Calculated properties

According to DFT-PBE, VCoSi in Pnma has a lattice constant a of 5.959 Å, a lattice constant b of 3.551 Å, a lattice constant c of 6.826 Å, a density of 6.344 g/cm³, a mean distance to the nearest neighbour of 2.334 Å and a shortest distance between two atoms of 2.244 Å. Experimentally, it has a = 5.954, b = 3.596, c = 6.856 Å (293 K, diffraction, on the paper's own axes).
According to vdW-DF-cx, a neutral vacant nitrogen site (site 1 of 2) in Hf4N3 in I4/mmm, #139 (35-atom cell, Hf-rich) (remark: doubtful: it includes the strain energy of another functional's geometry) has a formation energy of -0.2 eV.
According to DFT-PBEsol, TiCrSb2 in P-3m1 has a lattice constant a of 4.044 Å, a lattice constant c of 5.715 Å, a density of 7.044 g/cm³, a mean distance to the nearest neighbour of 2.711 Å and a shortest distance between two atoms of 2.683 Å.
At the DFT-PBEsol level, an ordered W0.75Mo0.25(010) slab in P2_1/m, #11 (6.7 Å film) shows a density of states within about 0.2 eV of the Fermi level of 0.870 states/eV per atom.
According to DFT (r2SCAN), RuSi2 in Fm-3m, #225 has a density of states within about 0.4 eV of the Fermi level of 0.592 states/eV per atom and a highest zone-centre vibration of the computed cell of 295.1 cm⁻¹.
At the HSE03 level, a free-standing 2D crystal of SnSi3H shows a calculated band gap of 1.3 eV.
At the rVV10 level, Sc substituting for Mo in TaMoSe3Te in P3m1 (1 in 4) (remark: doubtful) shows a density of states within about 0.4 eV of the Fermi level of 0.682 states/eV per atom.
At the DFT (LDA) level, Sc3InGaN5 in R3m shows a longitudinal speed of sound in a polycrystal of 7.964 km/s, a transverse speed of sound in a polycrystal of 4.437 km/s and an elastic Debye temperature of 665.8 K.